## HgIn4SeTe2 (space group P2/m), at 1 GPa
DFT-HSE06 results
calculated band gap: 0.00 eV

## potassium aluminum telluride (KAlTe2) (space group C2/c)
mBEEF results
energy of formation: -0.96 eV per atom

## Ti2NbPt intermetallic (space group Fm-3m)
r²SCAN+SOC results
volume: 15.8 Å³ per atom

## Y2Ir2In intermetallic (space group Immm), -3% biaxial strain in the (100) plane
MS-PBEl results
calculated band gap: 0.00 eV

## LaCo2B2 (space group I4/mmm), -1% biaxial strain in the (001) plane
DFT-HSE06 results
volume: 12.9 Å³ per atom

## CdI2-type SiS2, -1.5% biaxial strain in the (0001) plane
DFT (LDA) results
remark: without LO-TO splitting
top optical phonon: 592 cm⁻¹
experiment: unstrained SiS2 (bulk chain structure of edge-sharing tetrahedra, Ibam): highest zone-centre phonon 630 cm⁻¹ (Raman)

## Cd3Pd3Zn2 intermetallic (space group Immm)
r²SCAN+rVV10 results
energy of formation: -0.38 eV per atom

## Ge2N2O (space group Cmc21), +1.6% biaxial strain in the (001) plane
HSE06+BSE results
refractive index at 589 nm with excitons: 2.029
experiment: Ge2N2O (phase not stated): refractive index 1.8 (film, GeO2 layer nitrided by long ammonia anneal)

## InGa5Bi6 (space group P3m1), -2% biaxial strain in the (0001) plane
DFT-PBEsol results
lowest optical phonon at the zone centre (negative if imaginary): 17.62 cm⁻¹

## NbZrCu2 intermetallic (space group P4mm)
MS-B86bl results
density of states within about 0.2 eV of the Fermi level: 0.443 states/eV per atom
mean Fermi velocity: 4.550 10⁵ m/s

## europium silicide (EuSi2) (space group I4/mmm)
DFT-PBEsol results
lowest optical phonon at the zone centre (negative if imaginary): 177.2 cm⁻¹

## hexagonal La2O3 (space group P-3m1)
DFT-HSE06 results
calculated band gap: 5.28 eV
experiment: band gap 5.7 eV

## indium gallium aluminum arsenide (In3GaAlAs5) (space group R3m)
DFT-PBEsol results
remark: without LO-TO splitting
top optical phonon: 355 cm⁻¹

## TeAsBr (space group P3m1)
r²SCAN+D3(BJ) results
lattice constant a: 3.937 Å
lattice constant c: 6.404 Å
density: 5.456 g/cm³
mean distance to the nearest neighbour: 2.809 Å

## HgNaSbSe4 (space group I-4)
DFT-PBEsol results
remark: doubtful
mean electronic relative permittivity: 6.605
long-wavelength refractive index (mean over directions): 2.570

## SeO2 (space group Pmc21), +3% uniaxial strain along [010]
PET-OMAD-S+D3(BJ) (machine-learned potential) results
volume: 13.6 Å³ per atom
experiment: unstrained SeO2 (P42/mbc): volume 14.75 Å³/atom (286 K, diffraction)

## Ta2AlCo5 intermetallic (space group C222), +2.4% uniaxial strain along [100]
DFT-r2SCAN results
density of states within about 0.2 eV of the Fermi level: 0.545 states/eV per atom
spin polarisation near the Fermi level: -33.94 %
largest spin moment on one atom: 1.606 μB
energy relative to the unstrained cell: 5.001 meV/atom
uniaxial stress, positive in tension: 5.555 GPa

## Ra2NaO6Br (space group Fm-3m)
DFT-r2SCAN results
remark: doubtful
hole mass (harmonic mean over directions): 2.756 m_e

## In2Ga3BN6 (space group Pmm2)
DFT-HSE06 results
energy of formation: -0.17 eV per atom

## manganese cadmium telluride (MnCdTe2) (space group P-4m2)
DFT-r2SCAN results
volume: 33.6 Å³ per atom

## chromium tin sulfide (CrSnS2) (space group R-3m)
DFT-HSE06 results
remark: not the ground state
energy of formation: -0.72 eV per atom

## tantalum oxide (Ta2O5) (space group Pmmn), -1.5% uniaxial strain along [010]
r²SCAN+rVV10 results
calculated band gap: 2.88 eV
experiment: unstrained Ta2O5 (Amm2): band gap 4.0 eV (powder, diffuse reflectance)

## FeCo2PtN (space group P4/mmm)
DFT-PBEsol results
bulk modulus: 259 GPa

## half-Heusler PtTiGe
DFT-r2SCAN results
lowest optical phonon at the zone centre (negative if imaginary): 197.4 cm⁻¹